DFT results

* O₅Se₄Te₃ (space group Amm2): rev-vdW-DF2 enthalpy of formation -0.29 eV atom⁻¹
* O₂Si (space group I4₁/amd): DFT-r2SCAN (remark: doubtful: it includes the strain energy of another functional's geometry) enthalpy of formation -2.84 eV atom⁻¹ [observed: O2Si (alpha quartz, P3121): formation enthalpy -910.7 kJ/mol (single crystal, 298.15 K)]
* HfO₈Si₃ (space group C2/m): SevenNet-0 (machine-learned potential) enthalpy of formation -2.75 eV atom⁻¹
* Co₂GdGe₂ (space group I4/mmm): PET-OMat-S (machine-learned potential) enthalpy of formation -0.60 eV atom⁻¹
* In₃O₄ (space group Fd-3m): r²SCAN+rVV10 enthalpy of formation -1.70 eV atom⁻¹
* ordered Ba₂Zn₀.₅Cd₀.₅Sn (space group R-3m): DFT (LDA) (remark: doubtful: it includes the strain energy of another functional's geometry) enthalpy of formation -0.47 eV atom⁻¹
* ScGa2Sb3Te9, sheet: MACE-MPA-0 (machine-learned potential) enthalpy of formation -0.33 eV atom⁻¹
* ordered Ta₀.₅Nb₀.₅C (space group Pmm2): DFT-PBEsol enthalpy of formation -0.23 eV atom⁻¹
* LuFeGe (space group Pnma): DFT-PBE enthalpy of formation -0.52 eV atom⁻¹
* Ge3Sn (space group P-6m2): DFT-PBE (remark: doubtful: it includes the strain energy of another functional's geometry) enthalpy of formation 0.33 eV atom⁻¹
* Al₂In₃N₇Y₂ (space group R3m): PET-OMAD-S+D3(BJ) (machine-learned potential) enthalpy of formation -0.83 eV atom⁻¹
* TiMo3S8 (space group P-6m2): r²SCAN+D3(BJ) enthalpy of formation -1.13 eV atom⁻¹
* ordered Ta₀.₅Nb₀.₅SbO₅ (space group Pm): DFT-PBEsol enthalpy of formation -2.07 eV atom⁻¹
* AgAlO2 (space group R3m): DFT-PBE enthalpy of formation -1.89 eV atom⁻¹
* NiAs-type MgSe (space group P63/mmc): DFT-r2SCAN enthalpy of formation -1.45 eV atom⁻¹ [observed: MgSe (Fm-3m): formation enthalpy -293 kJ/mol (powder, tabulated experimental enthalpy)]
* Ag₂BaS₂ (space group P-3m1): DFT-PBE enthalpy of formation -0.89 eV atom⁻¹